{"compound": "orthorhombic Au₂Sr₂Zn", "space_group": "#71", "method": "r²SCAN", "L* value": 85, "CIELAB a*": 1, "b* value": 9, "chroma C*": 10}
{"compound": "monoclinic O₁₂RhSr₄Ti₃", "space_group": "#12", "method": "r²SCAN", "calculated Eg (insulating spin channel) [eV]": 1.81}
{"compound": "tetragonal Ni₅Pt", "space_group": "#123", "method": "r²SCAN", "shear elastic modulus [GPa]": 96.8, "Young modulus [GPa]": 254, "Poisson's ratio σ": 0.31, "crystallographic density Dx [g/cm³]": 11.8, "B [GPa]": 221, "universal elastic anisotropy (AU)": 0.79}
{"compound": "hexagonal HIPbSe", "space_group": "#186", "method": "r2SCAN+rVV10", "me* (DOS) [m₀]": 0.78, "conduction-band effective DOS at 300 K [per cm³]": 1.7e+19, "energy offset of the second conduction band from the first [eV]": 0.00, "effective hole mass [m₀]": 1.1, "density of states effective mass of holes [m₀]": 2.9, "hole effective density of states (Nv) at 300 K [per cm³]": 1.2e+20}
{"compound": "Sr5ZnGa6S15", "space_group": "Ama2", "method": "r²SCAN", "energy separation between the two highest valence bands [eV]": 0.00}
{"compound": "monoclinic NP₂Zr₆", "space_group": "#12", "method": "r²SCAN", "remark": "metallic, and in good metals electrons carry most of the heat", "Pugh ratio (K/G)": 1.84, "longitudinal sound velocity vL [km/s]": 6.29, "shear sound velocity [km/s]": 3.53, "mean sound velocity vm [km/s]": 3.93, "Debye temperature [K]": 448, "minimum phonon thermal conductivity [W/mK]": 1.1}
{"compound": "orthorhombic Mo₃VW", "space_group": "#63", "method": "r²SCAN", "mean net atomic charge of V from Bader analysis [e]": 0.71, "mean net atomic charge of W from Bader analysis [e]": -0.19, "mean net atomic charge of Mo from Bader analysis [e]": -0.17}
{"compound": "orthorhombic Ag₂CuF₄", "space_group": "#65", "method": "r2SCAN+U", "fully spin-polarised energy range at the top of the valence band [eV]": 0.02, "spin splitting between the conduction band edges [eV]": 0.05}
{"compound": "triclinic C₁₆H₆F₁₀N₂", "space_group": "#2", "method": "r2SCAN+rVV10", "volume [Å3/atom]": 10.4, "measured": "volume 11.07 Å³/atom (153 K, diffraction)"}
{"compound": "monoclinic KSnTe₃Zn", "space_group": "#11", "method": "r2SCAN+rVV10", "partial DOS of Zn 3d states at EF per eV and Zn atom": 0.003, "partial DOS of Sn 5s states at EF per eV and Sn atom": 0.43, "partial DOS of Sn 5p states at EF per eV and Sn atom": 0.051, "partial DOS of Te 5s states at EF per eV and Te atom": 0.005, "partial DOS of Te 5p states at EF per eV and Te atom": 0.39}
{"compound": "V2CuZn", "space_group": "Pmma", "method": "r²SCAN", "volume-normalized absorption cross section of a small nanosphere in water (400–700 nm) [μm²/μm³]": 12, "volume-normalized absorption cross section of a small nanosphere in water (700–1350 nm) [μm²/μm³]": 4.8}
{"compound": "triclinic Cs₂Ge₂Hg₃S₈", "space_group": "#2", "method": "r2SCAN+rVV10 shifted to the HSE06 gap", "static refractive index n(0)": 2.28, "electronic dielectric constant": 5.19, "real part of the complex refractive index at 589 nm": 2.40, "long-wavelength birefringence": 0.104, "birefringence at 589 nm": 0.123, "Abbe number Vd": 13}
{"compound": "triclinic Cs₂O₁₄Pu₃Se₂", "space_group": "#2", "method": "r²SCAN", "magnetization [T]": 0.17}
{"compound": "Ba3Ag8In3", "space_group": "C2/m", "method": "r²SCAN", "second-order elastic constant C46 [GPa]": 4.7}
{"compound": "rhombohedral CdCl₈Cs₃K₃", "space_group": "#166", "method": "HSE06", "calculated band gap [eV]": 5.37}
{"compound": "tetragonal CoGa₃Ir₄", "space_group": "#139", "method": "r²SCAN", "450 nm reflectance [%]": 50, "550 nm reflectance [%]": 49, "633 nm reflectance [%]": 50, "650 nm reflectance [%]": 50}
{"compound": "rhombohedral Al₂Au₄MgSr", "space_group": "#166", "method": "r²SCAN", "electronic DOS at the Fermi energy [per eV per atom]": 0.31}
{"compound": "tetragonal CuIn₃Sb₂Te₂", "space_group": "#115", "method": "GW (G0W0@HSE06)", "quasi-particle pole strength at the valence band top": 0.74, "QP weight at the CBM": 0.77}
{"compound": "Ti4CoZn", "space_group": "P4/mmm", "method": "r²SCAN", "⟨ε2^inter⟩ (800–2500 nm)": 36}
{"compound": "hexagonal AsAuC₂V₄", "space_group": "#187", "method": "r²SCAN", "net spin magnetic moment including spin–orbit interaction [μB per formula unit]": 0.35}
{"compound": "tetragonal CrO₄Rh", "space_group": "#109", "method": "r2SCAN+U", "imaginary dielectric function ε2 (interband only) at 0.5 eV": 17, "imaginary dielectric function ε2 (interband only) at 0.75 eV": 12, "imaginary dielectric function ε2 (interband only) at 1 eV": 14, "imaginary dielectric function ε2 (interband only) at 1.25 eV": 12, "imaginary dielectric function ε2 (interband only) at 1.5 eV": 6.9, "imaginary dielectric function ε2 (interband only) at 2 eV": 3.8}
{"compound": "tetragonal MgNi₃Sn₄Sr₂", "space_group": "#115", "method": "r²SCAN", "remark": "metallic, and in good metals electrons carry most of the heat", "Pugh ratio (K/G)": 2.15, "longitudinal sound velocity vL [km/s]": 4.21, "shear sound velocity [km/s]": 2.26, "mean sound velocity vm [km/s]": 2.52, "Debye temperature [K]": 267, "minimum phonon thermal conductivity [W/mK]": 0.62}
{"compound": "triclinic C₁₇H₂₃NO₄", "space_group": "#1", "method": "r2SCAN+rVV10 shifted to the HSE06 gap", "index of refraction at 57° to the a-axis for a wavelength of 589 nm": 1.61, "principal refractive index at 589 nm (25° from b)": 1.72, "index of refraction at 41° to the a-axis for a wavelength of 589 nm": 1.74}
{"compound": "monoclinic CaIr₄La₈", "space_group": "#12", "method": "r²SCAN", "mean net atomic charge of Ca from Bader analysis [e]": -0.07, "mean net atomic charge of La from Bader analysis [e]": 1.09, "mean net atomic charge of Ir from Bader analysis [e]": -2.16}